First-principles data

Calculations on Ge9Sn [I-4] with GFN1-xTB (tight binding) yield a density of states within about 0.2 eV of the Fermi energy of 0.018 states/eV per atom.
With DFT (PBEsol), we obtain for trigonal Pt2RhFe5 [#156] a density of states within about 0.2 eV of the Fermi energy of 1.471 states/eV per atom, a spin polarization near EF of -40.13 % and a largest atomic spin magnetic moment of 2.786 Bohr magnetons.
With DFT-LDA, we obtain for hexagonal Tl3Pd2Y [#191] a density of states within about 0.2 eV of the Fermi energy of 0.489 states/eV per atom.
With N12, we obtain for V3Si2C2N3 [R3m] a density of states within about 0.2 eV of the Fermi energy of 0.561 states/eV per atom, a spin polarization near EF of 7.66 % and a largest atomic spin magnetic moment of 0.444 Bohr magnetons.
With MS1, we obtain for monoclinic CoNbTa2Zr2 [#12] (ε_[001] = +1%, uniaxial) a density of states within about 0.2 eV of the Fermi energy of 0.725 states/eV per atom.
Calculations on rhombohedral Nb3TiCN3 [#160] (-4.5% equibiaxial strain in (10-10), other strain components zero) with rev-vdW-DF2 yield a density of states within about 0.2 eV of the Fermi energy of 0.355 states/eV per atom.
With r2SCAN meta-GGA, we obtain for BaIn4Sb2 [C2/m] (+0.75% shear strain between [001] and [010]) a density of states within about 0.2 eV of the Fermi energy of 0.260 states/eV per atom.
With AM05, we obtain for tetragonal Ir2Sr2GeSi [#99] a density of states within about 0.2 eV of the Fermi energy of 0.525 states/eV per atom.
Calculations on tetragonal AlRh2YGe [#129] with DFT (PBEsol) yield a density of states within about 0.2 eV of the Fermi energy of 0.558 states/eV per atom.
With r2SCAN meta-GGA, we obtain for cubic Co2Ta [#227] a density of states within about 0.2 eV of the Fermi energy of 0.778 states/eV per atom, a spin polarization near EF of 24.42 % and a largest atomic spin magnetic moment of 1.502 Bohr magnetons.
With r²SCAN+SOC, we obtain for A15 PtNb3 [#223] (ε_biax = -3% in the (110) plane) a density of states within about 0.2 eV of the Fermi energy of 1.131 states/eV per atom, a total energy per atom referenced to zero strain of 35.35 meV per atom and a mean in-plane normal stress in the tension-positive convention of -11.41 GPa.
With MS-B86bl, we obtain for trigonal Zr3SSe3Te2 [#156] (ε_biax = +2.4% in the (0001) plane) a density of states within about 0.2 eV of the Fermi energy of 0.148 states/eV per atom.
With r2SCAN meta-GGA, we obtain for hexagonal Co5Lu [#191] a density of states within about 0.2 eV of the Fermi energy of 1.195 states/eV per atom, a spin polarization near EF of -75.21 % and a largest atomic spin magnetic moment of 1.789 Bohr magnetons.
With DFT-LDA, we obtain for tetragonal NbTiO4 [#119] (shear strain of +2.25% between the [100] and [001] directions) a density of states within about 0.2 eV of the Fermi energy of 0.667 states/eV per atom and a largest atomic spin magnetic moment of 0.000 Bohr magnetons.
With r2SCAN meta-GGA, we obtain for tetragonal Co4TiGe3 [#139] (ε_biax = +1.2% in the (001) plane) a density of states within about 0.2 eV of the Fermi energy of 0.231 states/eV per atom, a spin polarization near EF of 72.81 % and a largest atomic spin magnetic moment of 1.064 Bohr magnetons.
Calculations on cubic Ag3Co [#221] with optB88-vdW yield a density of states within about 0.2 eV of the Fermi energy of 1.411 states/eV per atom and a largest atomic spin magnetic moment of 1.620 Bohr magnetons.
With LDA+SOC, we obtain for hexagonal AlAgZr [#189] a density of states within about 0.2 eV of the Fermi energy of 0.414 states/eV per atom.
Calculations on hexagonal Ga4MgSr [#187] with DFT-LDA yield a density of states within about 0.2 eV of the Fermi energy of 0.254 states/eV per atom.
Calculations on cubic PtCo2Nb [#225] with TM yield a density of states within about 0.2 eV of the Fermi energy of 1.516 states/eV per atom, an average vF of 2.375 10⁵ m/s, a spin polarization near EF of -22.70 % and a largest atomic spin magnetic moment of 1.394 Bohr magnetons.
Calculations on Ca2TaCo4Si3 [P-4m2] (on the lattice of Ca2TaIr4Si3) with HSE06 hybrid DFT yield a density of states within about 0.2 eV of the Fermi energy of 0.410 states/eV per atom.
Calculations on orthorhombic ZrTb3As4 [#65] with HSE06 hybrid DFT yield a density of states within about 0.2 eV of the Fermi energy of 0.218 states/eV per atom, a spin polarization near EF of 2.81 % and a largest atomic spin magnetic moment of 6.042 Bohr magnetons.
With r²SCAN+D3(BJ), we obtain for trigonal TiSTe [#156] (ε_biax = +2.4% in the (0001) plane) a density of states within about 0.2 eV of the Fermi energy of 0.379 states/eV per atom, a total energy per atom referenced to zero strain of 10.15 meV per atom and a mean in-plane normal stress in the tension-positive convention of 2.952 GPa.
Calculations on tetragonal ScLaCd6 [#123] (ε_biax = +1.6% in the (001) plane) with r2SCAN meta-GGA yield a density of states within about 0.2 eV of the Fermi energy of 0.389 states/eV per atom, a total energy per atom referenced to zero strain of 1.490 meV per atom and a mean in-plane normal stress in the tension-positive convention of 0.795 GPa.
With DFT (PBEsol), we obtain for Hf2TiCrN4 [Pmm2] a density of states within about 0.2 eV of the Fermi energy of 0.387 states/eV per atom, a spin polarization near EF of 2.26 % and a largest atomic spin magnetic moment of 2.099 Bohr magnetons.
Calculations on rhombohedral PtSnNbTe6 [#146] with HISS (remark: doubtful) yield a density of states within about 0.2 eV of the Fermi energy of 0.350 states/eV per atom.
Calculations on monoclinic Au2Rh3IrLa4 [#8] (+2.25% [100] uniaxial strain, lateral dimensions fixed) with r²SCAN+SOC yield a density of states within about 0.2 eV of the Fermi energy of 0.612 states/eV per atom.
With DFT (PBEsol), we obtain for Zr3Ru2Pt [P4/mmm] (remark: doubtful) a density of states within about 0.2 eV of the Fermi energy of 0.641 states/eV per atom.
With r2SCAN meta-GGA, we obtain for rhombohedral Ag5Pt3 [#166] (remark: doubtful) a density of states within about 0.2 eV of the Fermi energy of 0.342 states/eV per atom.
With WC, we obtain for L12-ordered Pt3Co (ε_[001] = +0.5%, uniaxial) a density of states within about 0.2 eV of the Fermi energy of 1.382 states/eV per atom, an average vF of 3.324 10⁵ m/s, a spin polarization near EF of -39.70 %, a largest atomic spin magnetic moment of 1.876 Bohr magnetons, a magnetocrystalline anisotropy energy (MAE, easy axis positive) of 0.024 meV per atom and a MAE per unit volume (positive for easy-axis anisotropy) of 0.271 MJ/m³. Experiment gives Co0.25Pt0.75 (alloy, disordered fcc, Fm-3m) a magnetic anisotropy constant of 0.25 MJ/m³ (perpendicular anisotropy energy, (111)-textured 200 Å-class film grown at 200 °C on Pt underlayer). Experiment gives unstrained Pt3Co (Pm-3m) an ordered moment of 1.64 μB (for Co, polarized neutron diffraction).
With r2SCAN meta-GGA, we obtain for tetragonal Au4Si [#87] a density of states within about 0.2 eV of the Fermi energy of 0.281 states/eV per atom.
With DFT-LDA, we obtain for monoclinic AuPt3Hf4 [#6] a density of states within about 0.2 eV of the Fermi energy of 0.517 states/eV per atom.
With DFT-LDA, we obtain for rhombohedral GeBi2Se2Te2 [#166] (P = 6 GPa) (remark: doubtful) a density of states within about 0.2 eV of the Fermi energy of 0.374 states/eV per atom.